As measured, unstrained ZnO (P63mc) has a thermal conductivity of 55 W/(m K) (along c, 295 K, time-domain thermoreflectance). As measured, unstrained ZnO (wurtzite, P63mc) has a thermal conductivity of 0.54 W/(cm K), or 54 W/(m K) (approximate value) and a thermal conductivity of 60 W/(m K) (in the basal plane). Within PET-OMAD-S+D3(BJ) (machine-learned potential), zincite (ZnO) (-2% uniaxial strain along [0001]) is found to have a lattice thermal conductivity at 300 K, averaged over x, y and z of 39.86 W m⁻¹ K⁻¹, a κ$_{ph}$(300 K) perpendicular to the c axis of 37.76 W m⁻¹ K⁻¹, a c-axis component of the lattice thermal conductivity tensor at 300 K of 44.07 W m⁻¹ K⁻¹ and an average lattice thermal conductivity of the isotopically pure crystal at 300 K of 44.24 W m⁻¹ K⁻¹.
When C (Fd-3m) is measured, the thermal conductivity is 2000 W/(m K) (diamond, type I). Within PET-OMAD-S+D3(BJ) (machine-learned potential), C in Fd-3m is found to have a lattice thermal conductivity at 300 K, averaged over x, y and z of 2103 W m⁻¹ K⁻¹ and an average lattice thermal conductivity of the isotopically pure crystal at 300 K of 2818 W m⁻¹ K⁻¹.
Within PET-OMAD-S (machine-learned potential), NaCuO$_{2}$ in No. 12 is found to have a lattice thermal conductivity at 300 K, averaged over x, y and z of 13.69 W m⁻¹ K⁻¹ and an average lattice thermal conductivity of the isotopically pure crystal at 300 K of 13.78 W m⁻¹ K⁻¹.
Within PET-OMat-S+D3(BJ) (machine-learned potential), wurtzite MgSe in No. 186 is found to have a lattice thermal conductivity at 300 K, averaged over x, y and z of 16.34 W m⁻¹ K⁻¹, a κ$_{ph}$(300 K) perpendicular to the c axis of 15.30 W m⁻¹ K⁻¹, a c-axis component of the lattice thermal conductivity tensor at 300 K of 18.42 W m⁻¹ K⁻¹ and an average lattice thermal conductivity of the isotopically pure crystal at 300 K of 17.43 W m⁻¹ K⁻¹.
In the lab, unstrained B (phase not stated) shows a thermal conductivity of 27.5 W/(m K) (300 K) and a thermal conductivity of 27 W/(m K) (300 K). In the lab, unstrained B (β-rhombohedral, R-3m) shows a thermal conductivity of 27.4 W/(m K) (298 K). alpha-B in R-3m (-0.8% biaxial strain in the (10-10) plane) was studied in PET-OMAD-S (machine-learned potential), where its lattice thermal conductivity at 300 K, averaged over x, y and z equals 120.6 W m⁻¹ K⁻¹, its κ$_{ph}$(300 K) perpendicular to the c axis equals 101.5 W m⁻¹ K⁻¹, its c-axis component of the lattice thermal conductivity tensor at 300 K equals 158.7 W m⁻¹ K⁻¹ and its average lattice thermal conductivity of the isotopically pure crystal at 300 K equals 145.9 W m⁻¹ K⁻¹.
In the lab, BN (cubic, F-43m) at ambient pressure shows a thermal conductivity of 740 W/(m K) (296 K). BN in F-43m (at 8 GPa) was studied in DFT (PBEsol), where its lattice thermal conductivity at 300 K, averaged over x, y and z equals 993.3 W m⁻¹ K⁻¹ and its average lattice thermal conductivity of the isotopically pure crystal at 300 K equals 2059 W m⁻¹ K⁻¹.
In experiments on ZnS (F-43m), the thermal conductivity is 27 W/(m K) (m-ZnS grade). Within DFT (PBEsol), sphalerite (ZnS) is found to have a lattice thermal conductivity at 300 K, averaged over x, y and z of 44.78 W m⁻¹ K⁻¹ and an average lattice thermal conductivity of the isotopically pure crystal at 300 K of 52.00 W m⁻¹ K⁻¹.
Measurements on ZnTe (F-43m) at ambient pressure find a thermal conductivity of 0.18 W/(cm K) (300 K, lattice part). wurtzite ZnTe (at 6 GPa) was studied in PET-OMAD-S (machine-learned potential), where its lattice thermal conductivity at 300 K, averaged over x, y and z equals 12.56 W m⁻¹ K⁻¹, its κ$_{ph}$(300 K) perpendicular to the c axis equals 11.92 W m⁻¹ K⁻¹, its c-axis component of the lattice thermal conductivity tensor at 300 K equals 13.85 W m⁻¹ K⁻¹ and its average lattice thermal conductivity of the isotopically pure crystal at 300 K equals 13.15 W m⁻¹ K⁻¹.
Within PET-OMat-S (machine-learned potential), ordered AlAs$_{0.5}$Sb$_{0.5}$ in No. 115 (at 3 GPa) is found to have a lattice thermal conductivity at 300 K, averaged over x, y and z of 36.50 W m⁻¹ K⁻¹, a κ$_{ph}$(300 K) perpendicular to the c axis of 38.39 W m⁻¹ K⁻¹, a c-axis component of the lattice thermal conductivity tensor at 300 K of 32.72 W m⁻¹ K⁻¹ and an average lattice thermal conductivity of the isotopically pure crystal at 300 K of 37.08 W m⁻¹ K⁻¹.
rock-salt CaSe in Fm-3m (-1% biaxial strain in the (001) plane) was studied in PET-MAD-S 1.6 (machine-learned potential), where its lattice thermal conductivity at 300 K, averaged over x, y and z equals 15.76 W m⁻¹ K⁻¹, its κ$_{ph}$(300 K) perpendicular to the c axis equals 16.60 W m⁻¹ K⁻¹, its c-axis component of the lattice thermal conductivity tensor at 300 K equals 14.09 W m⁻¹ K⁻¹ and its average lattice thermal conductivity of the isotopically pure crystal at 300 K equals 17.09 W m⁻¹ K⁻¹.
In experiments on KTaO3 (Pm-3m) at ambient pressure, the thermal conductivity is 13.4 W/(m K) (300 K, 3-omega). Within PET-OMat-S (machine-learned potential), perovskite KTaO$_{3}$ (at 5 GPa) is found to have a lattice thermal conductivity at 300 K, averaged over x, y and z of 16.56 W m⁻¹ K⁻¹ and an average lattice thermal conductivity of the isotopically pure crystal at 300 K of 16.67 W m⁻¹ K⁻¹.
Within PET-MAD-S 1.6+D3(BJ) (machine-learned potential), antifluorite Li$_{2}$S in No. 225 is found to have a lattice thermal conductivity at 300 K, averaged over x, y and z of 17.63 W m⁻¹ K⁻¹ and an average lattice thermal conductivity of the isotopically pure crystal at 300 K of 18.60 W m⁻¹ K⁻¹.
When Mg2SiO4 (forsterite, Pnma) at ambient pressure is measured, the thermal conductivity is 3.3 W/(m K) (ceramic). Mg$_{2}$SiO$_{4}$ in No. 227 (at 2.5 GPa) was studied in PET-MAD-S 1.6 (machine-learned potential), where its lattice thermal conductivity at 300 K, averaged over x, y and z equals 35.27 W m⁻¹ K⁻¹ and its average lattice thermal conductivity of the isotopically pure crystal at 300 K equals 36.43 W m⁻¹ K⁻¹.
Within PET-OMAD-S (machine-learned potential), LiCuO$_{2}$ in No. 12 is found to have a lattice thermal conductivity at 300 K, averaged over x, y and z of 13.45 W m⁻¹ K⁻¹ and an average lattice thermal conductivity of the isotopically pure crystal at 300 K of 13.60 W m⁻¹ K⁻¹.
In the lab, unstrained GaP (F-43m) shows a thermal conductivity of 110 W/(m K) (300 K). In the lab, unstrained GaP (cubic, F-43m) shows a thermal conductivity of 75.2 W/(m K) (298 K). In the lab, unstrained GaP (zincblende, F-43m) shows a thermal conductivity of 77 W/(m K) (298 K). Within PET-OMAD-S (machine-learned potential), zinc-blende GaP in F-43m (-0.8% biaxial strain in the (001) plane) is found to have a lattice thermal conductivity at 300 K, averaged over x, y and z of 102.1 W m⁻¹ K⁻¹, a κ$_{ph}$(300 K) perpendicular to the c axis of 100.5 W m⁻¹ K⁻¹, a c-axis component of the lattice thermal conductivity tensor at 300 K of 105.4 W m⁻¹ K⁻¹ and an average lattice thermal conductivity of the isotopically pure crystal at 300 K of 114.2 W m⁻¹ K⁻¹.
ordered Ga$_{0.5}$Al$_{0.5}$N in No. 123 was studied in PET-OMat-S (machine-learned potential), where its lattice thermal conductivity at 300 K, averaged over x, y and z equals 18.17 W m⁻¹ K⁻¹, its κ$_{ph}$(300 K) perpendicular to the c axis equals 19.30 W m⁻¹ K⁻¹, its c-axis component of the lattice thermal conductivity tensor at 300 K equals 15.92 W m⁻¹ K⁻¹ and its average lattice thermal conductivity of the isotopically pure crystal at 300 K equals 18.28 W m⁻¹ K⁻¹.
In experiments on unstrained BaF2 (cubic, Fm-3m), the thermal conductivity is 11.7 W/(m K) (286 K). Within PET-OMAD-S (machine-learned potential), fluorite-type BaF$_{2}$ (+3% uniaxial strain along [110]) is found to have a lattice thermal conductivity at 300 K, averaged over x, y and z of 4.285 W m⁻¹ K⁻¹ and an average lattice thermal conductivity of the isotopically pure crystal at 300 K of 4.292 W m⁻¹ K⁻¹.
CaGeO$_{3}$ in No. 167 was studied in PET-OMat-S (machine-learned potential), where its lattice thermal conductivity at 300 K, averaged over x, y and z equals 4.661 W m⁻¹ K⁻¹, its κ$_{ph}$(300 K) perpendicular to the c axis equals 4.936 W m⁻¹ K⁻¹, its c-axis component of the lattice thermal conductivity tensor at 300 K equals 4.112 W m⁻¹ K⁻¹ and its average lattice thermal conductivity of the isotopically pure crystal at 300 K equals 4.714 W m⁻¹ K⁻¹.
A-type La$_{2}$O$_{3}$ (-2.4% biaxial strain in the (0001) plane) was studied in PET-OMat-S (machine-learned potential), where its lattice thermal conductivity at 300 K, averaged over x, y and z equals 4.124 W m⁻¹ K⁻¹, its κ$_{ph}$(300 K) perpendicular to the c axis equals 4.365 W m⁻¹ K⁻¹, its c-axis component of the lattice thermal conductivity tensor at 300 K equals 3.641 W m⁻¹ K⁻¹ and its average lattice thermal conductivity of the isotopically pure crystal at 300 K equals 4.126 W m⁻¹ K⁻¹.
Within PET-OMat-S+D3(BJ) (machine-learned potential), delafossite CuGaO$_{2}$ is found to have a lattice thermal conductivity at 300 K, averaged over x, y and z of 22.36 W m⁻¹ K⁻¹, a κ$_{ph}$(300 K) perpendicular to the c axis of 16.44 W m⁻¹ K⁻¹, a c-axis component of the lattice thermal conductivity tensor at 300 K of 34.20 W m⁻¹ K⁻¹ and an average lattice thermal conductivity of the isotopically pure crystal at 300 K of 22.70 W m⁻¹ K⁻¹.
Nowotny–Juza LiZnP (-0.75% uniaxial strain along [111]) was studied in PET-OMAD-S (machine-learned potential), where its lattice thermal conductivity at 300 K, averaged over x, y and z equals 9.479 W m⁻¹ K⁻¹, its κ$_{ph}$(300 K) perpendicular to the c axis equals 9.529 W m⁻¹ K⁻¹, its c-axis component of the lattice thermal conductivity tensor at 300 K equals 9.380 W m⁻¹ K⁻¹ and its average lattice thermal conductivity of the isotopically pure crystal at 300 K equals 9.684 W m⁻¹ K⁻¹.
Within PET-MAD-S 1.6 (machine-learned potential), tetragonal GeS$_{2}$ in No. 122 is found to have a lattice thermal conductivity at 300 K, averaged over x, y and z of 8.113 W m⁻¹ K⁻¹, a κ$_{ph}$(300 K) perpendicular to the c axis of 7.305 W m⁻¹ K⁻¹, a c-axis component of the lattice thermal conductivity tensor at 300 K of 9.729 W m⁻¹ K⁻¹ and an average lattice thermal conductivity of the isotopically pure crystal at 300 K of 8.375 W m⁻¹ K⁻¹.
rocksalt BaS in No. 225 was studied in DFT (PBEsol), where its lattice thermal conductivity at 300 K, averaged over x, y and z equals 7.429 W m⁻¹ K⁻¹ and its average lattice thermal conductivity of the isotopically pure crystal at 300 K equals 7.469 W m⁻¹ K⁻¹.
When unstrained ScNiSb (F-43m) is measured, the thermal conductivity is 8.1 W/(m K) (295 K, measured total). half-Heusler ScNiSb in F-43m (+2.4% uniaxial strain along [001]) was studied in PET-OMat-S+D3(BJ) (machine-learned potential), where its lattice thermal conductivity at 300 K, averaged over x, y and z equals 13.55 W m⁻¹ K⁻¹, its κ$_{ph}$(300 K) perpendicular to the c axis equals 14.24 W m⁻¹ K⁻¹, its c-axis component of the lattice thermal conductivity tensor at 300 K equals 12.18 W m⁻¹ K⁻¹ and its average lattice thermal conductivity of the isotopically pure crystal at 300 K equals 14.00 W m⁻¹ K⁻¹.
Within PET-OMat-S+D3(BJ) (machine-learned potential), SrMg$_{2}$Sb$_{2}$ in No. 164 (+2% biaxial strain in the (0001) plane) is found to have a lattice thermal conductivity at 300 K, averaged over x, y and z of 5.994 W m⁻¹ K⁻¹, a κ$_{ph}$(300 K) perpendicular to the c axis of 6.182 W m⁻¹ K⁻¹, a c-axis component of the lattice thermal conductivity tensor at 300 K of 5.618 W m⁻¹ K⁻¹ and an average lattice thermal conductivity of the isotopically pure crystal at 300 K of 6.069 W m⁻¹ K⁻¹.
Within PET-OMat-S (machine-learned potential), Al$_{2}$BP$_{3}$ in No. 156 (-0.8% biaxial strain in the (0001) plane) is found to have a lattice thermal conductivity at 300 K, averaged over x, y and z of 32.64 W m⁻¹ K⁻¹, a κ$_{ph}$(300 K) perpendicular to the c axis of 32.10 W m⁻¹ K⁻¹, a c-axis component of the lattice thermal conductivity tensor at 300 K of 33.73 W m⁻¹ K⁻¹ and an average lattice thermal conductivity of the isotopically pure crystal at 300 K of 32.77 W m⁻¹ K⁻¹.
rocksalt BaSe in No. 225 was studied in DFT (PBEsol), where its lattice thermal conductivity at 300 K, averaged over x, y and z equals 8.192 W m⁻¹ K⁻¹ and its average lattice thermal conductivity of the isotopically pure crystal at 300 K equals 8.403 W m⁻¹ K⁻¹.
Within PET-OMAD-S (machine-learned potential), K2S in Fm-3m is found to have a lattice thermal conductivity at 300 K, averaged over x, y and z of 3.482 W m⁻¹ K⁻¹ and an average lattice thermal conductivity of the isotopically pure crystal at 300 K of 3.505 W m⁻¹ K⁻¹.
Within PET-OMAD-S (machine-learned potential), ordered Ga$_{0.75}$Al$_{0.25}$P in No. 121 is found to have a lattice thermal conductivity at 300 K, averaged over x, y and z of 49.59 W m⁻¹ K⁻¹, a κ$_{ph}$(300 K) perpendicular to the c axis of 50.77 W m⁻¹ K⁻¹, a c-axis component of the lattice thermal conductivity tensor at 300 K of 47.26 W m⁻¹ K⁻¹ and an average lattice thermal conductivity of the isotopically pure crystal at 300 K of 51.05 W m⁻¹ K⁻¹.
Experiment gives SiC (4H, P63mc) a thermal conductivity of 345 W/(m K) (single crystal, along c, 300 K, semi-insulating). Experiment gives SiC (phase not stated) a thermal conductivity of 4.9 W/(cm K), or 490 W/(m K) (substrate). Experiment gives SiC (α, P63mc) a thermal conductivity of 490 W/(m K) (in the basal plane). SiC in No. 156 was studied in PET-MAD-S 1.6 (machine-learned potential), where its lattice thermal conductivity at 300 K, averaged over x, y and z equals 411.3 W m⁻¹ K⁻¹, its κ$_{ph}$(300 K) perpendicular to the c axis equals 435.4 W m⁻¹ K⁻¹, its c-axis component of the lattice thermal conductivity tensor at 300 K equals 363.1 W m⁻¹ K⁻¹ and its average lattice thermal conductivity of the isotopically pure crystal at 300 K equals 453.0 W m⁻¹ K⁻¹.
Within PET-OMat-S+D3(BJ) (machine-learned potential), InAl2As3 in I-4m2 is found to have a lattice thermal conductivity at 300 K, averaged over x, y and z of 19.92 W m⁻¹ K⁻¹, a κ$_{ph}$(300 K) perpendicular to the c axis of 22.78 W m⁻¹ K⁻¹ and an average lattice thermal conductivity of the isotopically pure crystal at 300 K of 19.94 W m⁻¹ K⁻¹.
Within PET-OMat-S (machine-learned potential), InBN$_{2}$ in No. 115 (-2% biaxial strain in the (001) plane) (remark: doubtful) is found to have a lattice thermal conductivity at 300 K, averaged over x, y and z of 38.31 W m⁻¹ K⁻¹, a κ$_{ph}$(300 K) perpendicular to the c axis of 42.15 W m⁻¹ K⁻¹, a c-axis component of the lattice thermal conductivity tensor at 300 K of 30.62 W m⁻¹ K⁻¹ and an average lattice thermal conductivity of the isotopically pure crystal at 300 K of 38.65 W m⁻¹ K⁻¹.